DFT results

With SCAN, we obtain for a neutral V_{Cs} center in CsRbMg2Sb2 in P4mm, tetragonal (periodic cell with 24 atoms) a theoretical widest gap near the Fermi level of 1.417 eV and a theoretical gap between filled and empty levels of 0.000 eV.

With HSE, we obtain for a Sr_{K} center in Fr2KAlCl6 in Fm-3m, cubic (1 in every 4 substituted) a theoretical widest gap near the Fermi level of 5.559 eV and a theoretical gap between filled and empty levels of 0.000 eV.

With HSE06+D3(BJ), we obtain for a Ge_{Ga} center in GaS in R-3m, rhombohedral (1 in every 14 substituted) a theoretical widest gap near the Fermi level of 1.323 eV, a theoretical gap between filled and empty levels of 0.532 eV, a net spin moment of the cell of 1 μB and a largest spin moment on one atom of 0.170 μB. When GaS (3-layer polytype, R-3m) is measured, the band gap is 2.55 eV (film, room-temperature photoluminescence).

With GGA-PBEsol, we obtain for Bi substituting for Se in BaYAgSSe2 in Cmcm (1 in 12) (remark: doubtful) a theoretical widest gap near the Fermi level of 0.513 eV.

Calculations on a neutral La_{i} center in CaLa2RuO6 in P21/c, monoclinic (periodic cell with 40 atoms) with HSE12s (remark: doubtful) yield a theoretical widest gap near the Fermi level of 2.260 eV.

With HSE, we obtain for a Rh_{Si} center (4-fold site) in gamma-Si3N4 (16.7% Rh-doped) a theoretical widest gap near the Fermi level of 1.972 eV, a theoretical gap between filled and empty levels of 0.000 eV, a net spin moment of the cell of 1 μB and a largest spin moment on one atom of 0.599 μB. Experiment gives undoped Si3N4 (Fd-3m) a band gap of 4.85 eV (powder, soft X-ray emission and absorption).

With r²SCAN, we obtain for a neutral Se vacancy in a sheet of PdSeO3 (40-atom cell) a theoretical widest gap near the Fermi level of 0.490 eV and a theoretical gap between filled and empty levels of 0.490 eV.

With HSE, we obtain for a neutral O_{i} center in KInW2O8 in P-3m1, trigonal (periodic cell with 36 atoms) a theoretical widest gap near the Fermi level of 5.294 eV and a theoretical gap between filled and empty levels of 5.294 eV.

Calculations on a Sn_{Ge} center in scheelite-type ZrGeO4 (1 in every 4 substituted) with HSE yield a theoretical widest gap near the Fermi level of 5.742 eV and a theoretical gap between filled and empty levels of 5.742 eV.

With GW (G0W0 from HSE06), we obtain for ScZn2SbO6 in R3, rhombohedral a theoretical widest gap near the Fermi level of 5.277 eV and a theoretical gap between filled and empty levels of 5.277 eV.

With SOGGA, we obtain for a neutral V_{S} center (site 4 of 8) in Cd3Hg4ZnS8 in Pm, monoclinic (periodic cell with 32 atoms) a theoretical widest gap near the Fermi level of 0.901 eV and a theoretical gap between filled and empty levels of 0.901 eV.

With HLE17, we obtain for stannite Cu2ZnSiTe4 in I-42m, tetragonal a theoretical widest gap near the Fermi level of 0.690 eV and a theoretical gap between filled and empty levels of 0.690 eV. In the lab, it shows a band gap of 1.47 eV (stannite, 300 K, direct).

With HSE, we obtain for a neutral V_{O} center in TiRuO3 in R-3, rhombohedral (periodic cell with 40 atoms) a theoretical widest gap near the Fermi level of 1.587 eV and a theoretical gap between filled and empty levels of 1.587 eV.

With r2SCAN0, we obtain for a neutral V_{Te} center (site 2 of 5) in W3MoSe3Te5 in Cm, monoclinic (periodic cell with 24 atoms) a theoretical widest gap near the Fermi level of 1.404 eV and a theoretical gap between filled and empty levels of 1.404 eV.

With r2SCAN+D3(BJ), we obtain for a Cd_{S} center (site 1 of 2) in S in P3221, trigonal (3.7% Cd-doped) a theoretical widest gap near the Fermi level of 1.551 eV and a theoretical gap between filled and empty levels of 1.551 eV. As measured, undoped S (Fddd) has a band gap of 2.65 eV (direct).

With DD-r2SCANH, we obtain for H4NI in P4/nmm a theoretical widest gap near the Fermi level of 6.042 eV and a theoretical gap between filled and empty levels of 6.042 eV.